DFT results

formula & symmetry & lab value & method & ΔE$_f$ [eV atom⁻¹] \\
\hline
Ti2N & P63mc & Ti2N (P42/mnm): formation enthalpy = -397.4 kJ/mol (handbook value quoted as experimental) & DFT-r2SCAN & -1.39 \\
Li3V2O5 & C2/c & - & r²SCAN+U & -2.45 \\